DFT results

Q: What does r2SCAN+rVV10 give for Tl<sub>2</sub>HgSiSe<sub>4</sub> (100) (#121)?
A: The surface energy γ is 0.3 J/m2.

Task: estimate the r²SCAN result for Dy2PdZn16 (R3m).
Answer: density ρ 8.38 g/cm3, ΔE vs. competing phases 0 meV atom⁻¹ and Fermi-level density of states 0.33 per eV per atom

Task: estimate the HSE result for ZrNF (zirconium nitride fluoride) (#14).
Answer: E<sub>f</sub> -2.7 eV/atom

Task: estimate the r²SCAN result for Pd<sub>4</sub>Pt<sub>4</sub>Ag (#139).
Answer: average volume per atom 15 Å³ per atom

Q: What does r²SCAN give for LiCdGe (010) (#14)?
A: The surface energy γ is 0.6 J/m2.

Task: estimate the r2SCAN+rVV10 result for SrPtIn<sub>6</sub> (#187).
Answer: density ρ 7.35 g/cm3, ΔE vs. competing phases 194 meV atom⁻¹, cohesive energy 3.27 eV/atom and Fermi-level density of states 0.54 per eV per atom

Task: estimate the r2SCAN+rVV10 result for RuVTe<sub>3</sub> (100) (#11).
Answer: surface energy γ 0.2 J/m2

Q: What does r2SCAN, harmonic give for spinel MgRh<sub>2</sub>O<sub>4</sub>?
A: The min ω<sub>opt</sub>(Γ) (r2SCAN, < 0 if imaginary) is 178 cm^-1, the largest vibrational wavenumber at the Brillouin-zone centre (r2SCAN, LO shift omitted) is 622 cm^-1, the lowest phonon frequency at cell-doubling wave vectors from r2SCAN (negative values denote imaginary modes) is 93 cm^-1, the phonon ω<sub>min</sub> (r2SCAN, negative if imaginary, else 0) is 0 cm^-1, the maximum phonon frequency (r2SCAN) is 645 cm^-1 and the r²SCAN mean phonon frequency is 399 cm^-1.

Q: What does r2SCAN+rVV10 give for BaBiSb (#11)?
A: The E<sub>f</sub> is -0.9 eV/atom.

Q: What does LDA give for PbGe<sub>7</sub> (110) (#215)?
A: The surface energy γ is 0.9 J/m2.

Q: What does r²SCAN give for YCo(CN)<sub>6</sub> (yttrium hexacyanocobaltate) (#194)?
A: The density ρ is 1.63 g/cm3, the ΔE vs. competing phases is 235 meV atom⁻¹ and the cohesive energy is 6.08 eV/atom.

Q: What does r²SCAN give for Y<sub>3</sub>BiSe<sub>2</sub> (#164)?
A: The E<sub>f</sub> is -1.7 eV/atom.

Task: estimate the r²SCAN result for 1:2 ordered perovskite barium cobalt niobate (01-12).
Answer: surface energy γ 0.9 J/m2

Task: estimate the r²SCAN result for MgMnGe (#129).
Answer: density ρ 4.79 g/cm3, ΔE vs. competing phases -36 meV atom⁻¹, cohesive energy 3.24 eV/atom and Fermi-level density of states 0.29 per eV per atom

Task: estimate the r²SCAN result for Pr2Zn (I4/mmm) (remark: 4f moments left out).
Answer: net magnetic moment μ 0.3 μ_B/atom

Task: estimate the r²SCAN result for ZrTiC (#12).
Answer: modulus of rigidity 68 GPa and E 173 GPa

Task: estimate the r2SCAN+rVV10 result for Sc15In16ZrS48 (P1).
Answer: E<sub>f</sub> -1.4 eV/atom

Task: estimate the r²SCAN result for Sr<sub>4</sub>V<sub>3</sub>O<sub>10</sub> (001) (#139).
Answer: vacuum work function 1.9 eV

Task: estimate the r²SCAN result for Ir2VSn (I4/mmm).
Answer: largest atomic magnetic moment 1.53 μ_B, spontaneous magnetization 0.00 T, absolute value of the spin polarization at E<sub>F</sub> 0.00 % and min(E<sub>non</sub>-FM) − E<sub>FM</sub> -4 meV per magnetic atom

Task: estimate the HSE result for Cs<sub>3</sub>(SeH)Se (#14).
Answer: calculated smallest direct gap 2.51 eV and calculated SOC-corrected band gap 2.46 eV

Q: What does r2SCAN+rVV10 give for Cs<sub>3</sub>Pt<sub>2</sub>Hg<sub>7</sub> (#139)?
A: The density ρ is 8.78 g/cm3, the cohesive energy is 1.93 eV/atom and the Fermi-level density of states is 0.33 per eV per atom.

Task: estimate the HSE result for Sr<sub>8</sub>Pa<sub>3</sub>IrF<sub>44</sub> (#1).
Answer: calculated smallest direct gap 2.84 eV

Task: estimate the r2SCAN, against HSE06's band edges result for Pt on the Sc site in La<sub>3</sub>Sc<sub>5</sub>O<sub>12</sub> (#230).
Answer: defect donor level below the conduction band edge 3.61 eV, energy of the defect's acceptor level (E<sub>VBM</sub> = 0) 2.35 eV and depth ΔE of the deepest defect level from the closer of E<sub>c</sub> and E<sub>v</sub> 2.35 eV

Q: What does r²SCAN give for Re2N (P63/mmc)?
A: The bulk modulus B<sub>0</sub> is 420 GPa.
Experiment gives it a bulk modulus of 401 GPa (powder, experimental bulk modulus from cited work).